Calculated properties

Crystal, Symmetry, Case, expt., Method, Result
ScTe2, P-3m1, -, -, r2SCAN+rVV10, ρ_calc 5.50 g cm⁻³; cohesive energy per atom 4.12 eV/atom; electronic density of states at the Fermi level N(EF) 0.599 per eV per atom
cubic CoO, Fm-3m, -, formation enthalpy = -237.9 kJ/mol, r2SCAN+U, E_form -1.23 eV/atom
AgCl, P6_3/mmc, -, "AgCl (rock salt (B1), Fm-3m): refractive index = 2.0622 (at 589 nm)", "r2SCAN, of the electrons alone, at long wavelengths", double refraction 0.044; refractive index 1.931
Cu2In2Se3S, C2, (101) facet, -, DFT-r2SCAN, surface energy γ 0.48 J m⁻²